TlBa₂TaO₆ (space group C2/m) by r²SCAN => computed band gap Eg 2.8 eV
tetragonal V₂O(PO₄) by r²SCAN => computed band gap Eg 0.0 eV [experimental value: V2O(PO4) (C2/c): band gap = 0.48 eV (thermal activation of resistivity)]